K4AsI (No. 139); DFT-LDA (remark: without LO-TO splitting); highest-frequency Γ mode without LO–TO splitting 160 cm⁻¹
cuprite Cu2O; DFT (PBE) (remark: without LO-TO splitting); highest-frequency Γ mode without LO–TO splitting 609 cm⁻¹ [experimental value: highest zone-centre phonon = 605 cm⁻¹ (cuprite, single crystal, infrared reflectance with Kramers-Kronig transformation)]
ZnSnN2 (No. 160); PET-MAD-S 1.6+D3(BJ) (machine-learned potential) (remark: without LO-TO splitting); highest-frequency Γ mode without LO–TO splitting 666 cm⁻¹
BN (No. 187), +2% biaxial strain in the (0001) plane; r2SCAN+rVV10 (remark: without LO-TO splitting); highest-frequency Γ mode without LO–TO splitting 1259 cm⁻¹ [experimental value: unstrained BN (hexagonal, P63/mmc): highest zone-centre phonon = 1370 cm⁻¹ (Lorentz oscillator parameters from literature infrared data)]
InGaN2 (No. 115), +1% biaxial strain in the (001) plane, other dimensions held; r2SCAN+D4 (remark: without LO-TO splitting); highest-frequency Γ mode without LO–TO splitting 618 cm⁻¹
Ge3Si (No. 187), +1% uniaxial strain along [0001]; PET-OMAD-S (machine-learned potential) (remark: without LO-TO splitting); highest-frequency Γ mode without LO–TO splitting 435 cm⁻¹
PbSiGe2 (No. 115), on the lattice of SnSiGe2; r2SCAN meta-GGA (remark: without LO-TO splitting); highest-frequency Γ mode without LO–TO splitting 376 cm⁻¹
NaSrP (No. 189), +1% biaxial strain in the (0001) plane, other dimensions held; DFT (PBE) (remark: without LO-TO splitting); highest-frequency Γ mode without LO–TO splitting 230 cm⁻¹
LuAl3O6 (No. 146); SevenNet-l3i5 (machine-learned potential) (remark: without LO-TO splitting); highest-frequency Γ mode without LO–TO splitting 719 cm⁻¹
SiGe (No. 51), at 3 GPa; Tersoff (force field) (remark: without LO-TO splitting); highest-frequency Γ mode without LO–TO splitting 535 cm⁻¹ [experimental value: Si0.5Ge0.5 (diamond-type random alloy, Fd-3m): highest zone-centre phonon = 490 cm⁻¹ (film, 300 K, Raman scattering)]
B3Ta3N8 (No. 6); PET-OMat-S+D3(BJ) (machine-learned potential) (remark: without LO-TO splitting); highest-frequency Γ mode without LO–TO splitting 1335 cm⁻¹
Cu2In2S3Se (No. 5), +1% uniaxial strain along [010]; DFT (PBEsol) (remark: without LO-TO splitting); highest-frequency Γ mode without LO–TO splitting 310 cm⁻¹
Sb3GaPAs3 (No. 25); DFT (PBEsol) (remark: without LO-TO splitting); highest-frequency Γ mode without LO–TO splitting 291 cm⁻¹
HfTe2 (No. 164); rev-vdW-DF2 (remark: without LO-TO splitting); highest-frequency Γ mode without LO–TO splitting 177 cm⁻¹
Cu2CdTiTe4 (I-42m); PET-OMat-S (machine-learned potential) (remark: without LO-TO splitting); highest-frequency Γ mode without LO–TO splitting 274 cm⁻¹
CaMgHf2P4 (No. 123); r2SCAN meta-GGA (remark: without LO-TO splitting); highest-frequency Γ mode without LO–TO splitting 415 cm⁻¹